Calculated properties

We ran DFT (PBEsol) on LiMn2O3 in C2/c (+2% equibiaxial strain in (100)) (remark: not the ground state) and found that its theoretical band gap is 0.00 eV.
When hcp Y (at a pressure of 4 GPa) is calculated with DFT (PBE), the cell volume per atom is 30.1 A^3/atom. As measured, Y (P63/mmc) at ambient pressure has a volume of 33.01 Å³/atom (diffraction).